Computed values

[RPBE] Al2Mo3O12 [P21/c] (remark: of the electrons alone, at long wavelengths): refractive index = 1.75, double refraction = 0.0230
[GGA-PBEsol] ruthenium(IV) oxide [P4₂/mnm, no. 136]: volume = 10.3 Å^3/atom; vs lab value: volume 10.46 Å³/atom (diffraction)
[optB88-vdW] MoPt intermetallic [Pmma, no. 51]: volume = 15.4 Å^3/atom
[vdW-DF3-opt2] pyrochlore ytterbium titanate: μ_spin(Yb) = 0.77 μB; vs lab value: ordered moment 0.87 μB (for Yb, neutron powder diffraction)